Computed values

Compound, Space group, Case, Functional, Remark, Result, lab value
HfNi₂Si₂, I4/mmm, -0.75% uniaxial strain parallel to [100], PET-OMat-S (machine-learned potential), -, "elastic strain energy 0.323 meV atom⁻¹; uniaxial stress (+ tensile, − compressive) -1.038 GPa", -
BaScIn₂O₆, R-3, -, MACE-MPA-0 (machine-learned potential), -, E_form -2.17 eV/atom, -
Ru₃Ga, Pm-3m, constrained to the Fe₃Ga lattice, SevenNet-0 (machine-learned potential), -, bulk elastic modulus 411 GPa, -
Fe₅B₂Si, I4/mcm, +2.4% uniaxial strain parallel to [100], PBEsol+DMFT, -, max. long-lived d moment (PM state) 1.201 μ_B; largest instantaneous d-shell moment m_inst 2.054 μ_B; effective mass enhancement 2.643, -
AgCuAl₂S₄, I-42m, "ε_biax = +1.5% in the (001) plane, all other strains zero", PBEsol, -, electron band mass 0.20 m_0, -
MgY₂, I4/mmm, -, HSE06, -, atomic volume 29.8 Å³ per atom, -
NdIrAs, I4₁md, -, PBEsol, -, mean density of states in a window of roughly ±0.2 eV centred on EF 2.576 states/eV per atom; spin polarization ratio near the Fermi energy 80.92 %; highest spin magnetic moment among all atomic sites 2.982 μ_B, -
Hg₆STe₅, P3m1, -, r2SCAN, -, E_form -0.16 eV/atom, -
Y₄Ag₃Hg, P4/mmm, -, mTASK, -, mean density of states in a window of roughly ±0.2 eV centred on EF 0.511 states/eV per atom, -
CaZnOTe, P6₃mc, -, TM, -, E_form -1.60 eV/atom, -
SrCaAs₄, C2/m, -, PET-MAD-S 1.6 (machine-learned potential), without LO-TO splitting, ω_max(Γ) 203 cm^-1, -
γ-nitrogen (N), -, -, HSE06+D3(BJ), -, calculated minimum direct energy gap 9.212 eV, "N2 (Pa-3): optical gap = 8.5 eV (film, 6 K, VUV absorption)"